- HfMg<sub>2</sub>O<sub>4</sub> (space group #12), (1 0 0) facet, 10.6 Å film: r2SCAN+rVV10 calculated band gap 4.58 eV
- FePt4Pd4 (space group I4/mmm): GGA-PBEsol volume 14.5 Å³/atom
- B<sub>4</sub>Co<sub>4</sub>Fe<sub>3</sub>Ni (space group #35), Fe-site Ag (next to 4 B, 8 Co, 1 Fe and 2 Ni), 1 in 9: HSE density of states within about 0.4 eV of the Fermi level 0.247 states/eV per atom, spin polarisation near the Fermi level -5.08 %, net spin moment of the cell 40.09 μB, largest spin moment on one atom 3.095 μB
- Ni<sub>4</sub>Sc<sub>2</sub>Si<sub>4</sub>Zr (space group #71), Si-site Pb (6-fold site), 1 in 16: vdW-DF3-opt2 density of states within about 0.4 eV of the Fermi level 0.552 states/eV per atom
- ordered CaAs<sub>1.75</sub>P<sub>0.25</sub> (space group #8): optB88-vdW energy of mixing from CaAs2 and CaP2 in the P21/m structure 5.870 meV/atom
- tetragonal iron disilicide, Fe-site Na, 12.5% Na: MS-B86bl density of states within about 0.4 eV of the Fermi level 0.287 states/eV per atom, spin polarisation near the Fermi level 43.60 %, net spin moment of the cell 2.931 μB, largest spin moment on one atom 0.751 μB
- La6RhZn2 (space group P-62m), neutral Rh-on-Zn antisite, 27-atom cell, from the pure elements: GGA-PBEsol defect formation energy -0.77 eV
- AlHPRb (space group #186), (11-20) facet, 9.9 Å film: r2SCAN+rVV10 (remark: doubtful: it includes the strain energy of another functional's geometry) surface energy 0.62 J/m2
- Ca<sub>6</sub>PtRh (space group #163), neutral antisite Pt on the Rh sublattice, 32-atom cell, from the pure elements: HSE (remark: doubtful: it includes the strain energy of another functional's geometry) defect formation energy -1.07 eV
- Pt4AuCu (space group P4/mmm), (110) surface, 7.8 Å film: vdW-DF3-opt1 work function 5.73 eV
- AsFeMn (space group #189), (10-10) facet, 16.1 Å film: r²SCAN calculated band gap 0.00 eV
- Cu<sub>2</sub>HfSi<sub>2</sub> (space group #139): HSE density of states within about 0.4 eV of the Fermi level 0.217 states/eV per atom
- Ba<sub>3</sub>F<sub>3</sub>N (space group #11): GGA-PBEsol volume 22.2 Å³/atom
- AlInGa6As2Sb6 (space group Cm): PET-MAD-S 1.6 (machine-learned potential) longitudinal speed of sound in a polycrystal 4.124 km/s, transverse speed of sound in a polycrystal 2.353 km/s, elastic Debye temperature 255.8 K
- CmCl<sub>3</sub> (space group #176), (0001) facet, 4.1 Å film: HSE net moment 1.75 μB/atom
- As<sub>2</sub>La<sub>3</sub>S (space group #164), (11-20) facet, 12.8 Å film: optPBE-vdW (remark: doubtful) density of states within about 0.2 eV of the Fermi level 0.479 states/eV per atom
- Au<sub>8</sub>In<sub>3</sub>La<sub>3</sub> (space group #2): GGA-PBEsol density of states within about 0.4 eV of the Fermi level 0.521 states/eV per atom
- Hf<sub>3</sub>NSi, (110) thin film, about 10 Å thick (on the ordered crystal's own axes), with Ti for the outermost Hf: r²SCAN density of states within about 0.2 eV of the Fermi level 0.536 states/eV per atom, spin polarisation near the Fermi level 14.01 %, largest spin moment on one atom 0.757 μB
- ZrCr2Al4 (space group I4/mmm), (101) surface, 3.9 Å film: DFT-LDA density of states within about 0.2 eV of the Fermi level 0.633 states/eV per atom
- ordered Ga<sub>0.75</sub>Al<sub>0.25</sub>Se (space group #186), neutral Se vacancy (site 2 of 4), 48-atom cell, from the pure elements: optB88-vdW (remark: doubtful: it includes the strain energy of another functional's geometry) defect formation energy 3.21 eV
- calcium hexafluorotitanate (space group #12): HISS calculated smallest direct gap 8.177 eV
- MgGa (space group P-6m2), (11-20) surface, 6.3 Å film: r²SCAN surface energy 0.66 J/m2
- As<sub>2</sub>In<sub>3</sub>P (space group #36): GFN1-xTB (tight binding) longitudinal speed of sound in a polycrystal 3.909 km/s, transverse speed of sound in a polycrystal 1.806 km/s, elastic Debye temperature 200.6 K
- rhombohedral chromium trichloride: rev-vdW-DF2 volume 21.8 Å³/atom; vs measured: CrCl3 (P3212): volume 22.60 Å³/atom (diffraction)
- YZrZn (space group Cmcm), Hf substituting for Zr, 1 in 12: r2SCAN+SOC substitution energy 0.10 eV
- Ti4AgZn, (110) film, about 8 Å thick: HSEsol calculated band gap 0.00 eV
- Rh2Pt3 (space group I4/mmm), (001) surface, 9.7 Å film: HSE03 density of states within about 0.2 eV of the Fermi level 1.371 states/eV per atom
- Cd<sub>6</sub>HgS<sub>5</sub>Se<sub>2</sub> (space group #160), neutral S vacancy (site 4 of 5), 42-atom cell: HSE calculated widest gap near the Fermi level 1.128 eV, calculated gap between filled and empty levels 1.128 eV
- rutile hafnium dioxide, neutral Hf vacancy, 24-atom cell: HSE calculated widest gap near the Fermi level 3.984 eV, calculated gap between filled and empty levels 0.524 eV, net spin moment of the cell 3.999 μB, largest spin moment on one atom 0.776 μB; vs measured: undoped HfO2 (phase not stated): band gap 5.8 eV (approximate)
- La<sub>3</sub>Ni<sub>4</sub>O<sub>10</sub>Y (space group #6): GGA-PBEsol energy of formation -2.35 eV/atom
- MgV5Ru6, (001) film, about 13 Å thick ({110} on the underlying cubic axes), with Ni for the outermost Ru: GGA-PBEsol mean distance to the nearest neighbour 2.476 Å, height between the outermost atoms 10.44 Å, distance from a replaced site to the nearest atom of the rest of the film 2.341 Å
- CuNi<sub>5</sub> (space group #123), (1 0 1) facet, 7.2 Å film: GGA-PBEsol density of states within about 0.2 eV of the Fermi level 1.561 states/eV per atom, spin polarisation near the Fermi level -78.23 %, largest spin moment on one atom 0.755 μB